Computed values

According to DFT-HSE06, the (110) surface of MoOS [F-43m] (5.9 Å film) (remark: doubtful: the cells may differ in a second way, such as a distortion that only some of them made, so their differences needn't come from the stated change) has a magnetic moment per atom of 0.67 μ_B/atom. At the DFT-PBE level, Sb$_\text{Ge}$ in α-cristobalite GeO$_{2}$ [P4$_{1}$2$_{1}$2, no. 92] (1 of 8 replaced) shows a total spin magnetic moment of the cell of 1 μ_B and a maximum site-projected spin moment of 0.349 μ_B. At the DFT-PBEsol level, the (11$\bar{2}$0) surface plane of ZrWC$_{2}$ [P$\bar{6}$m2, no. 187] (film thickness 4.6 Å) shows a density of states N(E) averaged over approximately E$_{F}$ ± 0.2 eV of 0.803 states/eV per atom. At the vdW-DF-cx level, a freestanding sheet of ordered Hf$_{0.75}$Zr$_{0.25}$S$_{2}$ [C2/m, no. 12] (2 layers thick) shows a CBM depth below vacuum of 5.28 eV. According to DFT-PBE, V$_\text{Li}^{0}$ in ferroelectric LiNbO$_{3}$ (40 atoms per supercell, pure elements as reference) (remark: doubtful: it includes the strain energy of another functional's geometry) has an E$_{form}$ of 5.14 eV. At the DFT-PBEsol level, the (11$\bar{2}$0) surface plane of 2H-AlP (film thickness 3.9 Å) shows a mean nearest-neighbour distance of 2.302 Å, a slab thickness d between the centres of the outermost atoms of 2.288 Å and a shortest interatomic distance of 2.302 Å. According to DFT-PBE, the (100) surface plane of Co$_{2}$NiSi$_{6}$ [I4/mmm, no. 139] (film thickness 3.8 Å) has a surface energy per unit area of 1.50 J/m². At the DFT (LDA) level, the (010) surface plane of K$_{2}$PdO$_{2}$ [Immm, no. 71] (film thickness 7.9 Å) shows a CBM depth below vacuum of 2.59 eV. According to DFT (LDA), the (100) surface plane of Cu2Sb-type MnAlGe [P4/nmm, no. 129] (film thickness 3.9 Å) (remark: doubtful: it includes the strain energy of another functional's geometry) has a surface energy per unit area of 1.73 J/m². According to MACE-MPA-0 (machine-learned potential), LaTaN$_{2}$O [Fmmm, no. 69] has a mean atomic volume of 13.3 Å³ per atom. At the PET-OMat-S (machine-learned potential) level, Cd$_{2}$HgS$_{3}$ [Cmc2$_{1}$, no. 36] shows a formation energy from the elements of -0.47 eV/atom. At the r²SCAN+rVV10 level, a sheet of 2H-MoTe2 [P63/mmc] (2 layers) shows a cleavage energy of 0.37 J/m². At the DFT-PBEsol level, the (001) surface plane of MnFe$_{2}$ [Fmmm, no. 69] (film thickness 11.9 Å) shows a magnetic moment per atom of 1.73 μ_B/atom. At the DFT-PBE level, the (111) surface plane of Cs$_{2}$TiCl$_{6}$ [Fm$\bar{3}$m, no. 225] (film thickness 11.8 Å) shows a CBM depth below vacuum of 4.27 eV. At the PBE+D3(BJ) level, a sheet of Janus PtSSe [P3m1] (4 layers) (remark: doubtful) shows a density of states N(E) averaged over approximately E$_{F}$ ± 0.2 eV of 0.163 states/eV per atom. According to PBE+D3(BJ), Al substituting for Ta in 1T-TaSe2 [P-3m1] (under -3% of biaxial strain in the (0001) plane, 25% Al) has a density of states N(E) averaged over approximately E$_{F}$ ± 0.4 eV of 0.301 states/eV per atom. At the r²SCAN+D3(BJ) level, a freestanding sheet of alpha-SnO (5 layers thick) shows an ionization potential (IP) of 4.28 eV. In experiments on SnO (P4/nmm), the ionisation energy is 4.65 eV (film, p-type, measured in air, photoelectron spectroscopy in air). According to PBE+D3, Se$_\text{Te}^{0}$ in ordered CdSe$_{0.5}$Te$_{0.5}$ [R3m, no. 160] (-1.2% biaxial strain in the (0001) plane (cubic {111}), 28-atom supercell, referenced to the pure elements) (remark: doubtful: it includes the strain energy of another functional's geometry) has an E$_{form}$ of -0.36 eV. At the DFT-PBE level, N$_\text{i}^{0}$ in W$_{2}$B [I4/mcm, no. 140] (24-atom supercell at -2% (001) epitaxial strain) shows a density of states N(E) averaged over approximately E$_{F}$ ± 0.4 eV of 0.521 states/eV per atom. According to DFT-PBE, cesium hexachloroplatinate (Cs2PtCl6) [Fm-3m] has a volumetric mass density of 3.786 g/cm^3, a mean nearest-neighbour distance of 2.661 Å, a unit-cell parameter a of 10.57 Å and a Cs–neighbour distance averaged over the 12 closest atoms of 3.749 Å. In the lab, it shows a density of 4.197 g/cm³ and a = 10.19 Å (powder). According to vdW-DF-cx, the (010) surface plane of ordered Ge$_{0.5}$Si$_{0.5}$O$_{2}$ [P2$_{1}$/c, no. 14] (film thickness 8.6 Å) has an ionization potential (IP) of 8.57 eV. At the DFT (LDA) level, Ti$_{3}$Mo$_{2}$WSe$_{12}$ [P$\bar{6}$2m, no. 189] (remark: doubtful: it includes the strain energy of another functional's geometry) shows an E$_{mix}$ (ref. TiMoSe$_{4}$ and TiWSe$_{4}$, both P$\bar{6}$m2) of -0.554 meV/atom. At the DFT-PBE level, CsKNaScF$_{6}$ [Pmmm, no. 47] (remark: doubtful: the cell and its end members may not have kept one structure) shows an E$_{mix}$ (ref. K$_{2}$NaScF$_{6}$ and Cs$_{2}$NaScF$_{6}$, both P4/mmm) of 2.647 meV/atom. At the BLYP level, a (10$\bar{1}$0)-oriented slab of CdSe (ca. 11 Å thick, outermost selenium exchanged for tellurium) shows a CBM depth below vacuum of 4.06 eV.